First-principles data

PBE run on rhombohedral HfBa4O6 (space group R-3c, #167), -0.5% biaxial strain in the (0001) plane finished: out-of-plane strain ε⊥ for the (0001) orientation = 0.233 %
PBE+D3(BJ) run on trigonal ReMo2WS8 (space group P3m1, #156) finished: cell parameter a = 3.148 angstrom, unit-cell parameter c = 24.02 angstrom, density = 6.591 g/cm^3, average nearest-neighbor distance ⟨dNN⟩ = 2.400 angstrom, minimum first-shell distance around Re = 2.392 angstrom, longest Re bond length in the first coordination shell = 2.396 angstrom
PET-OMat-S (machine-learned potential) run on C11b NbSi2 (space group I4/mmm) finished: lowest optical phonon frequency at Γ (imaginary shown as negative) = 239.2 1/cm
GW (G0W0@LDA) run on YTaO4 (space group Cmmm) finished: theoretical minimum direct energy gap = 4.499 eV; vs expt.: YTaO4 (C2/c): optical gap = 5.0 eV (single crystal, absorption edge from Tauc plots of polarized transmittance)
MACE-MPA-0 (machine-learned potential) run on orthorhombic ZnMgO2 (space group Pmc21, #26) finished: volume per atom = 12 Å3/atom
PBE run on tetragonal Al3Co (space group P4/mmm, #123), +2.4% uniaxial strain along [100] finished: density of states N(E) averaged over approximately EF ± 0.2 eV = 0.492 states/eV per atom, average vF = 5.426 10⁵ m/s, elastic strain energy = 4.473 meV atom⁻¹, axial stress under uniaxial loading (tensile positive) = 3.799 GPa
PBEsol run on trigonal Pb2GeTe3 (space group P3m1, #156) finished: theoretical energy band gap = 0.4 eV
PBEsol run on Al8C4S3O (space group R3m) (remark: doubtful) finished: hole effective mass (harmonic mean over directions) = 0.477 m_0
PBE run on Sn2CO6 (space group C222) finished: ΔEf = -1.1 eV/atom
CHGNet 0.3.0 (machine-learned potential) run on cubic K3CsCl4 (space group Pm-3m, #221), +1.6% biaxial strain in the (001) plane finished: elastic strain energy = 2.023 meV atom⁻¹, ⟨σ∥⟩ (tension positive) = 0.526 GPa
PBE run on trigonal BiMn2Br (space group P3m1, #156), on the lattice of Mn2BiCl finished: total magnetic moment per atom = 0.0 μ_B/atom
PBE run on löllingite-type RuAs2 finished: volume per atom = 17 Å3/atom; vs expt.: volume = 16.61 Å³/atom (diffraction)